Simulation summary

r²SCAN+rVV10 predicts that BiAsO₃ in P1̄ has a density ρ of 6.63 g/cm^3 and a cohesive energy of 4.12 eV atom⁻¹.
r²SCAN gives Mn₅V₃Si₁₆ in Fmmm a density ρ of 5.16 g/cm^3, a cohesive energy of 4.66 eV atom⁻¹ and a density of states at the Fermi level of 0.143 per eV per atom.
r²SCAN gives InHg₂AgS₄ in I4̄2m a calculated lowest direct bandgap of 0.24 eV.
r²SCAN predicts that Ga₂Ti₃B₄ in P6̄m2 has a heat of formation of -0.8 eV atom⁻¹.
r²SCAN+rVV10 predicts that MnSrO₃ in Pnma has a heat of formation of -2.7 eV atom⁻¹.
r²SCAN+rVV10 predicts that Bi-II has a calculated E_gap of 0.0 eV. In the lab, Bi (phase not stated) shows a band gap of 0.8 eV (monolayer, planar honeycomb bonded to SiC(0001), topologically nontrivial gap).
r²SCAN gives Ti₆In₂N₇ in P6₃/mmc a mean atomic volume of 11 Å^3/atom.
r²SCAN gives MgCrO4 in C2/m a shear modulus G of 43 GPa and a Young modulus of 112 GPa.
HSEsol gives PdMg₇Ag₁₆Si₈Se₃₂ in Cm a calculated band gap including spin-orbit coupling of 0.88 eV, a density ρ of 5.10 g/cm^3 and an energy above the convex hull of competing phases of 57 meV/atom.
r²SCAN gives AlLi₄B₈ in I4/mmm a heat of formation of 0.2 eV atom⁻¹.
r²SCAN predicts that the AlNiCo₃Si₃ (021) surface in P1 has a r2SCAN molecular adsorption energy of CH₄ of -0.19 eV.
r²SCAN gives the (0001) surface of Ti2MoReRh2C3 in R3m a r2SCAN-calculated adsorption energy E_ads for NH₃ of -1.10 eV and a r2SCAN adsorption energy difference (H₂O minus NH₃) of 0.51 eV.
HSE gives Hf₇Cu₄S₁₆ in R3̄m a calculated E_gap of 0.9 eV.
HSE predicts that YLiO₂ in Pnma has a calculated E_gap of 6.3 eV.
HSE predicts that ordered Mg₀.₂₅Zn₀.₇₅O in Cm has a calculated lowest direct bandgap of 3.08 eV. Measurements on Mg0.25Zn0.75O (alloy, P63mc) find a band gap of 3.83 eV (film, optical absorption).
r²SCAN+U, scaled to measurement predicts that Ga₂YLaCa₂O₈ in P2₁/m (ion: Mn2+) has a photoluminescence (PL) emission energy of divalent manganese from r2SCAN with a Hubbard U correction of 1.81 eV.